Within MACE-MPA-0 (machine-learned potential), dreyerite (bismuth vanadate) (+1.6% uniaxial strain along [100]) (remark: without LO-TO splitting) is found to have a highest Γ-point phonon frequency of 856 1/cm. In the lab, unstrained BiVO4 (I41/amd) shows a highest zone-centre phonon of 858 cm⁻¹ (Raman). Within r2SCAN, GaB3P4 (Cm) is found to have a ΔH_f of -0.27 eV atom⁻¹. platinum disulfide (PtS2) (P63mc) (-0.8% biaxial strain in the (0001) plane) was studied in r2SCANh, where its calculated band gap equals 1.60 eV. Measurements on unstrained PtS2 (P-3m1) find a band gap of 0.95 eV (layer-type structure). Within PET-OMAD-S (machine-learned potential), PbAg3Ba (I4mm) is found to have a ΔH_f of -0.17 eV atom⁻¹. Within HSE06, Ga3AlBP5 (R3m) (-1.5% uniaxial strain along [11-20]) is found to have a volume per atom of 18.5 Å³ per atom. Within r2SCAN, La2YO3 (P-3m1) (+2.4% biaxial strain in the (0001) plane, other dimensions held) is found to have a lowest zone-center optical phonon frequency (negative if imaginary) of 98.75 1/cm. Within HSE06, ZnAu3 (P-6m2) is found to have a lowest zone-center optical phonon frequency (negative if imaginary) of 36.61 1/cm. MoWTa2 (P4mm) was studied in HSE06, where its volume per atom equals 16.7 Å³ per atom. Within WC, tetragonal perovskite SRO (I4/mcm) is found to have a DOS within ~0.2 eV of E_F of 0.527 states/eV per atom, a spin polarization P close to the Fermi level of -14.87 % and a maximum spin magnetic moment on a single atom of 1.032 μB. When SrRuO3 (perovskite, Pnma) is measured, the ordered moment is 1.4 μB (for Ru, neutron diffraction). AuMgRbSe2 (P2/c) was studied in PBEsol (remark: doubtful: it relaxed to a cell whose proportions differ from the given one's by over 8%; without LO-TO splitting), where its highest Γ-point phonon frequency equals 327 1/cm. YCaC4 (Cmmm) was studied in optB88-vdW, where its lowest zone-center optical phonon frequency (negative if imaginary) equals 88.61 1/cm. Within PBEsol, TiSn3S8 (R-3m) is found to have a bulk modulus of 41 GPa.